{"compound": "TaW4", "space_group": "#12", "system": "(001) biaxial strain, ε∥ = +2.4%, ε⊥ = 0", "method": "PET-OMat-S (machine-learned potential)", "energy relative to the unstrained cell [meV/atom]": 34.35, "mean in-plane stress, positive in tension [GPa]": 13.20}
{"compound": "double perovskite Sr2AlSbO6", "system": "uniaxial strain ∥ [110]: +2.25%", "method": "HSE06@PBE", "calculated smallest direct gap [eV]": 3.456}
{"compound": "LiScTe4", "space_group": "#14", "method": "HSE06", "calculated band gap [eV]": 0.63}
{"compound": "Ga3Al5As8", "space_group": "#156", "system": "P3m1 chemical order, 12% hetero-pairs", "method": "MACE-MPA-0+D3(BJ) (machine-learned potential)", "volume [Å³ per atom]": 22.9}
{"compound": "Pt3Fe", "space_group": "#12", "method": "WC", "remark": "not the ground state", "net magnetic moment [μB per atom]": 0.93, "measured": "Pt3Fe (disordered, Fm-3m): saturation moment per atom 1 μB (disordered by plastic deformation, 24.9 at.% Fe)"}
{"compound": "Mo3ReS8", "space_group": "#25", "method": "vdW-DF-C09", "volume [Å³ per atom]": 17.2}
{"compound": "CsRbAg4I6", "space_group": "#38", "system": "uniaxial strain ∥ [010]: -2.4%", "method": "PBEsol", "volume [Å³ per atom]": 37.6}
{"compound": "TiPt3SSe7", "space_group": "#6", "method": "LDA", "remark": "doubtful: it includes the strain energy of another functional's geometry", "formation energy [eV per atom]": -0.54}
{"compound": "PbTiO3", "space_group": "R3m", "system": "-2% uniaxial strain along [0001]", "method": "PBEsol", "lattice constant a [Å]": 5.581, "lattice constant c [Å]": 6.759, "density [g/cm³]": 8.279, "mean distance to the nearest neighbour [Å]": 2.003, "shortest distance from O to its first shell of neighbours [Å]": 1.873, "longest distance from O to its first shell of neighbours [Å]": 2.076, "measured": "unstrained PbTiO3 (tetragonal, P4mm): density 7.999 g/cm³ (single crystal)"}
{"compound": "alpha-Si3N4", "method": "GFN1-xTB (tight binding)", "volume [Å³ per atom]": 11.4, "measured": "volume 10.49 Å³/atom (diffraction)"}
{"compound": "KBr", "space_group": "Pm-3m", "method": "r²SCAN", "formation energy [eV per atom]": -2.03, "measured": "KBr (NaCl type, Fm-3m): formation enthalpy -93.7 kcal/mol (298 K)"}
{"compound": "Sb2S3", "system": "sheet, +0.5% biaxial strain in its plane", "method": "PBEsol+D3", "lowest optical phonon at the zone centre (negative if imaginary) [cm⁻¹]": 58.23}
{"compound": "CaAgGaSb2", "space_group": "#156", "method": "LDA", "density of states within about 0.2 eV of the Fermi level [states/eV per atom]": 0.294}
{"compound": "LaYAl2O6", "space_group": "#123", "method": "MACE-MPA-0+D3(BJ) (machine-learned potential)", "bulk modulus [GPa]": 200}
{"compound": "Cd4SSeTe2", "space_group": "#160", "method": "PET-OMat-S+D3(BJ) (machine-learned potential)", "formation energy [eV per atom]": -0.45}
{"compound": "SnSi2O6", "space_group": "#21", "method": "HSE06@PBE", "calculated band gap [eV]": 5.30}
{"compound": "Al3PAs2", "space_group": "#156", "method": "MACE-MPA-0 (machine-learned potential)", "shear modulus (Hill average) [GPa]": 37.22, "Young's modulus (Hill average) [GPa]": 97.81, "elastic constant C11 [GPa]": 145.8, "elastic constant C12 [GPa]": 62.92, "elastic constant C13 [GPa]": 53.88, "elastic constant C33 [GPa]": 155.6}
{"compound": "HfZrO4", "space_group": "#115", "system": "uniaxial strain ∥ [001]: +0.8%", "method": "PBEsol", "lattice constant a [Å]": 3.566, "lattice constant c [Å]": 5.195, "density [g/cm³]": 8.387, "mean distance to the nearest neighbour [Å]": 2.064, "shortest distance from O to its first shell of neighbours [Å]": 2.058, "longest distance from O to its first shell of neighbours [Å]": 2.069}
{"compound": "Au4CuIn2Sn", "space_group": "#25", "method": "PET-OMat-S (machine-learned potential)", "volume [Å³ per atom]": 20.6}
{"compound": "ZrSi7C8", "space_group": "#6", "method": "r²SCAN", "formation energy [eV per atom]": -0.23}
{"compound": "KTlAl2H8", "space_group": "#65", "method": "PBEsol", "bulk modulus [GPa]": 33}
{"compound": "PtZrP2", "space_group": "#129", "method": "PBE", "volume [Å³ per atom]": 16.3}
{"compound": "Mg3Zn3Al4N8", "space_group": "C2", "system": "+3% uniaxial strain along [010]", "method": "r²SCAN", "energy relative to the unstrained cell [meV/atom]": 5.838, "uniaxial stress, positive in tension [GPa]": 5.566}
{"compound": "MgY2NiAu", "space_group": "Cmmm", "method": "LDA", "density of states within about 0.2 eV of the Fermi level [states/eV per atom]": 0.740}
{"compound": "BPS4", "space_group": "#23", "system": "(001) biaxial strain, ε = +1.2%", "method": "rev-vdW-DF2", "energy relative to the unstrained cell [meV/atom]": 1.501, "mean in-plane stress, positive in tension [GPa]": 0.999}
{"compound": "Zn6MoWN8", "space_group": "#6", "system": "(010) biaxial strain, ε = +0.5%", "method": "MACE-MPA-0 (machine-learned potential)", "volume [Å³ per atom]": 12.6}
{"compound": "TaNbBi2", "space_group": "#44", "method": "PBE", "remark": "without LO-TO splitting", "highest zone-center phonon frequency [cm⁻¹]": 200}
{"compound": "B1 LaS", "method": "PBEsol", "density of states within about 0.2 eV of the Fermi level [states/eV per atom]": 0.538, "mean Fermi velocity [10⁵ m/s]": 7.339, "shear modulus (Hill average) [GPa]": 43.77, "Young's modulus (Hill average) [GPa]": 113.1, "elastic constant C11 [GPa]": 221.4, "elastic constant C12 [GPa]": 25.17}
{"compound": "Mo3VS8", "space_group": "#44", "system": "sheared by +1.5% between the [100] and [001] axes", "method": "r²SCAN+D3(BJ)", "mean distance to the nearest neighbour [Å]": 2.371, "shortest distance from V to its first shell of neighbours [Å]": 2.332, "longest distance from V to its first shell of neighbours [Å]": 2.359}
{"compound": "PbSiO3", "space_group": "#221", "method": "revPBE", "calculated band gap [eV]": 0.95}
{"compound": "hexagonal La2O3", "space_group": "#164", "method": "PBEsol", "remark": "without LO-TO splitting", "highest zone-center phonon frequency [cm⁻¹]": 439, "measured": "highest zone-centre phonon 408 cm⁻¹ (single crystal, Raman spectroscopy)"}
{"compound": "YFe6Ga6", "space_group": "#71", "method": "LDA", "density [g/cm³]": 8.228, "mean distance to the nearest neighbour [Å]": 2.489, "lattice constant a [Å]": 4.904, "lattice constant b [Å]": 8.217, "lattice constant c [Å]": 8.437, "mean distance from the Y site to its 20 nearest neighbours [Å]": 3.054}